DFT (PBEsol) run on trigonal In₆N₂P₃As (P3m1, #156) finished: calculated energy band gap = 0.00 eV
r2SCAN meta-GGA run on trigonal MgCd₃Te₄ (P3m1, #156), cell parameters taken from MgZn₃Te₄ finished: calculated energy band gap = 2.00 eV
DFT (PBEsol) run on rhombohedral Ca₂Pd₃Si (R-3m, #166), +2% (11-20) biaxial strain, out-of-plane dimension fixed finished: frequency of the lowest Γ-point optical mode (negative values denote imaginary frequencies) = 82.69 cm-1
PET-MAD-S 1.6 (machine-learned potential) run on orthorhombic NbWMoSi₆ (Fmm2, #42) finished: heat of formation = -0.40 eV per atom
MS-PBEl run on tetragonal Ru₂CoAl₃ (P4/mmm, #123) finished: D(E) averaged from about 0.2 eV below to about 0.2 eV above EF = 0.608 states/eV per atom
r²SCAN+D3(BJ) run on As4Se3Te3 (Cm), -1% biaxial strain in the (100) plane finished: longest Se bond length in the first coordination shell = 2.962 Å, strain perpendicular to the (100) plane = 0.840 %
HSE06 hybrid DFT run on orthorhombic Mo₂RhIr (Pmmm, #47) (remark: doubtful: it includes the strain energy of another functional's geometry) finished: heat of formation = -0.30 eV per atom
DFT (PBEsol) run on Y3Ni2CuAl3 (P-62m) (remark: without LO-TO splitting) finished: highest-frequency Γ mode without LO–TO splitting = 295 cm-1
r2SCAN meta-GGA run on LiAlO2 (I-42d) finished: frequency of the lowest Γ-point optical mode (negative values denote imaginary frequencies) = 304.4 cm-1
DFT (PBEsol) run on chalcopyrite CuInSe₂ finished: average volume per atom = 24.1 A^3/atom; vs experiment: volume = 24.26 Å³/atom (diffraction)
r2SCAN meta-GGA run on tetragonal Cs₂GeF₂Cl₄ (I4/mmm, #139) finished: relative permittivity εr (electronic contribution, averaged over directions) = 2.446, orientationally averaged refractive index in the long-wavelength limit = 1.564, linear birefringence (e-ray index minus o-ray index) = -0.058
HSE06+BSE run on orthorhombic AlB₂N₃ (Imm2, #44), -1.5% [010] uniaxial strain, lateral dimensions fixed finished: 589 nm refractive index with excitonic contributions included = 2.159
r²SCAN+D4 run on Rb3LuBrCl5 (P1) (remark: doubtful) finished: hole effective mass (harmonic mean over directions) = 4.977 m₀
HSE06 hybrid DFT run on orthorhombic Zr₂RuSi₂ (Immm, #71), uniaxial strain ∥ [001]: -0.5% finished: calculated energy band gap = 0.00 eV
MACE-MPA-0 (machine-learned potential) run on tetragonal Sc₂HfInC (P4/mmm, #123), uniaxial strain ∥ [110]: +1% (remark: without LO-TO splitting) finished: highest-frequency Γ mode without LO–TO splitting = 374 cm-1
HSE06+D3(BJ) run on trigonal BTeF (P3m1, #156) (remark: doubtful: it includes the strain energy of another functional's geometry) finished: heat of formation = -1.05 eV per atom